HSE gives MgAl2O4 spinel in Fd-3m a theoretical electronic band gap of 7.24 eV.
Experimentally, IrGe (Pnma) has a volume of 15.37 Å³/atom (diffraction). r²SCAN gives IrGe in P6_3/mmc a V/N of 16.2 Å^3/atom.
Measurements on Sr2Nb2O7 (Cmc21) find a volume of 13.58 Å³/atom (diffraction). r²SCAN predicts that layered perovskite Sr2Nb2O7 in Cmc2_1 has a V/N of 13.9 Å^3/atom.
r2SCAN+U gives GdAlWO6 in P-31c an E_f of -3.04 eV/atom.
r2SCAN+rVV10 predicts that Te2I in Pmmm has a net magnetization of 0.00 μ_B/atom.
r²SCAN gives Ta2BTe2 in R-3m a calculated density of 9.79 g/cc, a signed distance to the hull of all other phases (positive above) of 149 meV atom⁻¹, an E_coh per atom of 5.79 eV/atom and a density of states at the Fermi energy of 0.62 per eV per atom.
GGA-PBE gives IrF9 in P-3m1 an E_f of -1.05 eV/atom.
Experiment gives SnBr2 (Pnma) a band gap of 3.4 eV. HSE predicts that SnBr2 in Pnma has a theoretical electronic band gap of 3.14 eV.
r²SCAN gives He2MnMoF6 in Fm-3m an E(lowest non-FM order) − E(FM) of -13 meV per magnetic atom.
GW (G0W0 from r2SCAN) predicts that PbHgF4 in I4_1/amd (start: r²SCAN) has a theoretical electronic band gap of 4.82 eV.
In experiments on BaCu2SnS4 (P3121), the band gap is 1.96 eV (powder). DD-r2SCANH with spin-orbit coupling predicts that BaCu2SnS4 in P3121 has a theoretical electronic band gap of 1.60 eV.
r2SCAN+rVV10 predicts that Cs2SrTa2O7 in I4/mmm has a shear modulus of 55 GPa and a tensile modulus of 136 GPa.
r2SCAN+U gives Na3Cr3Ti2O10 in Cm a largest atomic magnetic moment of 2.40 μB, a magnetisation μ_0M of 0.00 T and an E(lowest non-FM order) − E(FM) of -17 meV per magnetic atom.
vdW-DF2 predicts that (C4H8O2)(Br2) in C2/m has a calculated density of 2.19 g/cc.
r²SCAN predicts that Na2MgMnSe4 in C2/m has a calculated density of 4.24 g/cc, an E_coh per atom of 3.24 eV/atom and a density of states at the Fermi energy of 0.223 per eV per atom.
GGA-PBE predicts that Li2Au3Zn2 in I2_13 has a V/N of 17.3 Å^3/atom.
r2SCAN+U gives Rb4Mn3F11 in P4mm a theoretical smallest valence-to-conduction band separation at the same k-point of 2.13 eV.
r²SCAN gives CsCu4S3 in P4/mmm a calculated density of 5.31 g/cc, a signed distance to the hull of all other phases (positive above) of 9 meV atom⁻¹, an E_coh per atom of 3.67 eV/atom and a density of states at the Fermi energy of 0.49 per eV per atom.
r²SCAN predicts that FeTe2 in Pa-3 has a largest atomic magnetic moment of 3.18 μB, a magnetisation μ_0M of 0.00 T, a magnitude of the spin polarization at the Fermi level of 0.0 % and an E(lowest non-FM order) − E(FM) of -66 meV per magnetic atom.
r2SCAN+rVV10 gives CuAlSiTe4 in I-4 a V/N of 28.5 Å^3/atom.
r²SCAN gives Cs2NbHO3 in I4mm an E_f of -2.01 eV/atom.
rev-vdW-DF2 predicts that NO3Cl in P2_1 has a lattice energy of 36.2 kJ/mol.
r²SCAN gives BeAl2SiN4 in Pc a net magnetization of 0.00 μ_B/atom.
GGA-PBE gives CeIr2Si in I4_1/amd an E_f of -0.98 eV/atom.